Calculations on CsH2SI (Pmma) with DFT (PBEsol) yield an E_f of -0.79 eV per atom.
With DFT (PBEsol), we obtain for orthorhombic In2Al2PAsSb2 (#42) (uniaxial [100] strain of -1%) a frequency of the lowest Γ-point optical mode (negative values denote imaginary frequencies) of 56.40 cm⁻¹.
Calculations on hexagonal Sc2MgN (#194) with TASK yield a calculated bandgap energy of 0.00 eV.
Calculations on KCa2InCl6 (R3) with MS2 (remark: doubtful: it includes the strain energy of another functional's geometry) yield an E_f of -2.12 eV per atom.
With HSEsol, we obtain for SiC (P3m1) a frequency of the lowest Γ-point optical mode (negative values denote imaginary frequencies) of 170.8 cm⁻¹.
Calculations on monoclinic AlZn3 (#12) ((010) plane strained biaxially by -1%) with r2SCAN meta-GGA yield a length of lattice vector a of 8.687 Å, a unit cell dimension c of 4.666 Å, an average nearest-neighbor distance ⟨d_NN⟩ of 2.606 Å and a distance from zinc to the closest atom in its first coordination shell of 2.601 Å.
Calculations on Pt3TeSSe4 (P3m1) (+2% biaxial strain in the (0001) plane, other dimensions held) with HSEsol yield an electronic DOS in a window of about ±0.2 eV centered on the Fermi energy of 0.136 states/eV per atom.
Calculations on monoclinic LuY3Ba4O10 (#8) ((010) plane strained biaxially by -1%) with r2SCAN meta-GGA yield a frequency of the lowest Γ-point optical mode (negative values denote imaginary frequencies) of 66.73 cm⁻¹, a mean clamped-ion dielectric constant of 3.737 and a static refractive index n(0) averaged over directions of 1.933.
Calculations on monoclinic Zr3S4Se2 (#12) with rev-vdW-DF2 yield a V/N of 23.7 Å^3/atom.
Calculations on rhombohedral PbIn2CaBr6 (#146) (uniaxial [0001] strain of +3%) with r2SCAN meta-GGA yield a calculated bandgap energy of 3.41 eV.
With HSE12, we obtain for tetragonal SnZnCuAgSe4 (#82) a calculated bandgap energy of 1.23 eV. Experiment gives SnZnCuAgSe4 (alloy, I-4) a band gap of 1.12 eV (film).
With DFT (PBEsol), we obtain for LaAl2Si2 (P-3m1) (+1% biaxial strain in the (0001) plane) a frequency of the lowest Γ-point optical mode (negative values denote imaginary frequencies) of 131.1 cm⁻¹.
With PET-OMAD-S (machine-learned potential), we obtain for orthorhombic NiIrMo2 (#47) (remark: without LO-TO splitting) a highest phonon wavenumber at q = 0 (without LO–TO splitting) of 234 cm⁻¹.
Calculations on HfMoS3Te (P3m1) with rVV10 (remark: doubtful: the cells may be in different spin or electronic states, so their differences needn't come from the stated change; without LO-TO splitting) yield a highest phonon wavenumber at q = 0 (without LO–TO splitting) of 406 cm⁻¹.
With DFT-LDA, we obtain for In4PAsSb2 (I-4) (remark: doubtful: it includes the strain energy of another functional's geometry) an E_f of -0.12 eV per atom.
Calculations on monoclinic NaHF (#12) with PBEsol+D4 yield a V/N of 12.3 Å^3/atom.
With DFT (PBEsol), we obtain for tetragonal GaAgZn2Ba (#107) a second-order elastic constant C33 of 72.20 GPa, a second-order elastic constant C44 of 19.23 GPa, a maximum zone-centre vibrational frequency of the computational cell of 183.1 cm⁻¹, a ΔE_mix vs. I4mm BaZn3Ga and I4mm BaAg3Ga of -8.946 meV per atom, a ν_H of 0.389 and a polycrystalline longitudinal elastic wave velocity v_l of 3.278 km s⁻¹.
Calculations on tetragonal HgCd2ZnS4 (#111) with r2SCAN meta-GGA (remark: without LO-TO splitting) yield a highest phonon wavenumber at q = 0 (without LO–TO splitting) of 298 cm⁻¹.
With HSE06 hybrid DFT, we obtain for tetragonal LuSi2TaO8 (#119) (same cell size and shape as LaSi2TaO8) a calculated smallest valence-to-conduction band gap at the same k-point of 4.838 eV.
With HSE06 hybrid DFT, we obtain for cubic Mo2PbBaO6 (#225) a calculated bandgap energy of 0.00 eV.
With rev-vdW-DF2, we obtain for cubic TiCu3LiS4 (#215) an E_f of -0.93 eV per atom.
Calculations on Ti2Pt2Ag2InAl (P-4m2) with r2SCAN meta-GGA (remark: without LO-TO splitting) yield a highest phonon wavenumber at q = 0 (without LO–TO splitting) of 285 cm⁻¹.
With DFT (PBEsol), we obtain for orthorhombic CuAuSrSi2 (#22) a length of lattice vector a of 5.992 Å, a cell parameter along the b axis of 6.008 Å, a unit cell dimension c of 10.07 Å, a crystal density of 7.410 g/cm3, an average nearest-neighbor distance ⟨d_NN⟩ of 2.604 Å and an average distance between Au and its 4 nearest neighbours of 2.497 Å.
Calculations on La2Ag3Si (Pmm2) with DFT (PBEsol) yield a crystal density of 7.568 g/cm3, an average nearest-neighbor distance ⟨d_NN⟩ of 2.826 Å, a length of lattice vector a of 3.737 Å, a cell parameter along the b axis of 4.511 Å, a unit cell dimension c of 8.193 Å and a mean radius of the first coordination shell around the silver site of 2.670 Å.
With r2SCAN meta-GGA, we obtain for trigonal Al2Ti6N (#164) an E_f of -0.73 eV per atom.
Calculations on orthorhombic Pt3NiTa6 (#38) ((100) plane strained biaxially by +1.5%, remaining dimensions unchanged) with HSE12s yield an electronic DOS in a window of about ±0.2 eV centered on the Fermi energy of 0.655 states/eV per atom, an energy difference ΔE with respect to the unstrained lattice of 12.07 meV per atom and an average in-plane normal stress (+ tensile, − compressive) of 7.497 GPa.
Calculations on ZnTi2N MAX phase ((0001) plane strained biaxially by +1%) with r2SCAN meta-GGA yield a (0001) out-of-plane strain of -0.529 %.
Calculations on tetragonal CuSrGe (#109) with AM05 yield an E_f of -0.37 eV per atom.
With r2SCAN meta-GGA, we obtain for tetragonal Ga2Cu2Zr (#139) a frequency of the lowest Γ-point optical mode (negative values denote imaginary frequencies) of 88.82 cm⁻¹.
Calculations on monoclinic PtNiNb (#15) with DFT (PBEsol) yield a bulk elastic modulus of 245 GPa.
Calculations on orthorhombic ordered Sr0.5Ca0.5Ag (#38) with DFT (PBEsol) yield a bulk elastic modulus of 35 GPa.
Calculations on monoclinic ordered Ga0.5Al0.5P (#10) with r2SCAN meta-GGA yield a transverse sound velocity v_t of the polycrystalline aggregate of 4.066 km s⁻¹ and a θ_D^el of 488.3 K.